Computed values

compound; symmetry; theory; result; measured
hexagonal GaSe; P-6m2, #187; r2SCAN+rVV10; atomic volume 25 A^3/atom; volume 24.14 Å³/atom (diffraction)
triclinic CaZn15Nb8N24; P1, #1; r2SCANh; "calculated electronic band gap Eg with SOC included 3.09 eV; volumetric mass density 5.70 g/cm^3; formation energy with respect to competing phases 12 meV atom⁻¹"; -